Computed values

Experimentally, bulk Mn1 S2 (Pa-3) has a band gap of 2.0 eV (approximate value quoted from Zhou et al.). When a freestanding sheet of Mn1 S2 (R-3m, No. 166) (4 ML) is calculated with r²SCAN+rVV10, the theoretical VBM–CBM gap is 0.48 eV.

We ran HSE on Bi2 S1 Sr4 (I4/mmm, No. 139) and found that its theoretical VBM–CBM gap is 0.84 eV.

When Al1 In1 N3 Sc1 (C2/c, No. 15) is calculated with HISS, the theoretical VBM–CBM gap is 3.74 eV.

When the Ga1 In2 P2 Sb1(100) surface (I-4m2, No. 119) (8.4-Å-thick slab) is calculated with HISS, the theoretical VBM–CBM gap is 1.33 eV.

When the As1 Y1 Zr1(100) surface (I4/mmm, No. 139) (6.1-Å-thick slab) is calculated with HSE, the theoretical VBM–CBM gap is 0.00 eV.

When Cu2 Ga1 In1 Se4 (I-4, No. 82) is calculated with WC, the theoretical VBM–CBM gap is 1.21 eV.

We ran HSE06+D3(BJ) on NbOBr2 (P-1) and found that its theoretical VBM–CBM gap is 1.77 eV.

When Fe1 O6 Pd2 (P-31m, No. 162) is calculated with LDA+U, the theoretical VBM–CBM gap is 0.00 eV.

We ran HSE on a (110)-oriented film of Ir1 Rh1 W2 (roughly 8 Å in thickness, outermost Rh sites occupied by Co) and found that its theoretical VBM–CBM gap is 0.00 eV.

We ran PBEsol+D3 on a freestanding sheet of In1 O3 Sb1 (R-3, No. 148) (3 ML) and found that its theoretical VBM–CBM gap is 3.04 eV.

When Ti4Ru (P-1) is calculated with GGA-PBEsol, the theoretical VBM–CBM gap is 0.00 eV.

We ran HSE on the ordered HfAs0.5P0.5(11-20) surface (R3m, No. 160) (10.9-Å-thick slab) and found that its theoretical VBM–CBM gap is 0.00 eV.

When a (010)-oriented film of Ge1 Mn2 O4 (roughly 14 Å in thickness, outermost Mn sites occupied by Co) is calculated with HSE (remark: doubtful), the theoretical VBM–CBM gap is 1.91 eV.

We ran HISS on the Cl6 Mn1 Sn1 Tl2(10-10) surface (R-3, No. 148) (8.6-Å-thick slab) (remark: not the ground state) and found that its theoretical VBM–CBM gap is 4.41 eV.

When Br1 F2 Na1 Sn1 (P2_1/m, No. 11) is calculated with r²SCAN, the theoretical VBM–CBM gap is 3.57 eV.

When the (10-10) surface of Cs2CaCdI6 (P-3m1) (7.1 Å film) is calculated with GGA-PBEsol, the theoretical VBM–CBM gap is 2.65 eV.

When a freestanding sheet of Mo1 Se3 Ta1 Te1 (Cm, No. 8) (2 ML) is calculated with MS-B86bl, the theoretical VBM–CBM gap is 0.00 eV.

When the Pd2 W1(100) surface (Immm, No. 71) (4.1-Å-thick slab) is calculated with HSE, the theoretical VBM–CBM gap is 0.00 eV.

When the Ag3 Bi1 Cd2 O6(010) surface (C2/m, No. 12) (10.1-Å-thick slab) is calculated with HSE, the theoretical VBM–CBM gap is 1.03 eV.

In the lab, BaMoO4 (I41/a) shows an optical gap of 4.47 eV (scheelite, powder, ball-milled 30 min at 850 rpm, crystallite size 27 nm, UV-Vis absorption). We ran mBJ on tetragonal BaMoO4 and found that its theoretical VBM–CBM gap is 4.85 eV.

We ran HSE on the (100) surface of Nb2Pd (Fmmm) (9.0 Å film) and found that its theoretical VBM–CBM gap is 0.00 eV.

When a (001)-oriented film of Mo1 V1 (approximately 12 Å thick, {100} in cubic notation, with rhenium replacing the outermost molybdenum) is calculated with LDA, the theoretical VBM–CBM gap is 0.00 eV.

We ran HSE on the Au1 In2 Yb1(001) surface (Cmcm, No. 63) (3.8-Å-thick slab) and found that its theoretical VBM–CBM gap is 0.00 eV.

When Al5P3Sb2 (Imm2) is calculated with GGA-PBEsol, the theoretical VBM–CBM gap is 0.65 eV.